| crystal | space group | system | lab value | functional | V/N [Å3/atom] |
|---|---|---|---|---|---|
| BN | Fm-3m | - | BN (F-43m): volume = 5.91 Å³/atom (diffraction) | LDA | 5.2 |
| wolframite-type NbScO₄ | P2/c, no. 13 | - | - | MACE-MPA-0 (machine-learned potential) | 12.1 |
| HfZrSi4 | F222 | - | - | PBE | 16.4 |
| cubic Ti | Fm-3m, no. 225 | - | Ti (P63/mmc): volume = 17.66 Å³/atom (diffraction) | PBE | 17.3 |
| tetragonal MnCsP | P4/nmm, no. 129 | spins alternating (001) planes | MnCsP (P4/nmm): volume = 26.67 Å³/atom (diffraction) | PBEsol | 29.3 |
| rhombohedral Al₉In₆ZrGd₄ | R-3m, no. 166 | - | - | PBE+U | 21.6 |
| orthorhombic ZrHfNi₄Si₄ | Cmmm, no. 65 | -0.5% uniaxial strain along [010] | - | PBEsol | 13.3 |
| hexagonal YScO₃ | P6₃/mmc, no. 194 | - | - | PET-MAD-S 1.6 (machine-learned potential) | 14.1 |
| rhombohedral Sn₂GaAgO₆ | R3, no. 146 | - | - | PBE | 12.4 |
| orthorhombic Sn₂Cs₂Br₃I₃ | Cmmm, no. 65 | - | - | PBEsol | 42.4 |
| orthorhombic Ti₂SrCaO₆ | Pmm2, no. 25 | +0.75% uniaxial strain along [100] | - | PBE | 12.3 |
| LiZrNbCo | Pmm2 | - | - | PBE | 15.9 |
| monoclinic Zn₃CdS₃Se | Cm, no. 8 | - | - | LDA | 20.6 |
| orthorhombic Co₂Mo₂TiSi₃ | Cmcm, no. 63 | at 2 GPa | - | PBEsol | 12.8 |
| Sn3S2Se4 | P3m1 | - | - | PBE+D3(BJ) | 24.6 |
| 4H-SiC | P6₃mc, no. 186 | +2.4% biaxial strain in the (0001) plane | unstrained SiC (R3m): volume = 10.36 Å³/atom (diffraction) | Tersoff (force field) | 10.5 |